DFT results

FH$_{2}$Y (#123), at p = 1.5 GPa
functional: PBEsol
cell length a: 4.182 Å
unit-cell edge length c: 4.276 Å
calculated density: 2.441 g/cm3
mean nearest-neighbour distance: 2.103 Å
shortest center-to-vertex distance in the H coordination polyhedron: 2.091 Å
maximum distance from H to its first-shell neighbors: 2.091 Å

Li2MnAlF7 (Imma)
functional: r2SCAN
largest atomic spin magnetic moment: 4.620 μ_B

Y3Sc2AlN6 (P3m1), -3% biaxial strain in the (0001) plane, other dimensions held
functional: PBE
mean in-plane stress (negative in compression): -15.07 GPa

BST50 (#6), at p = 2 GPa
functional: GW (G0W0 from PBE)
calculated smallest valence-to-conduction band gap at the same k-point: 4.101 eV
experiment: BaSrTi2O6 (alloy, Pm-3m): smallest direct gap 3.96 eV (film, optical transmittance)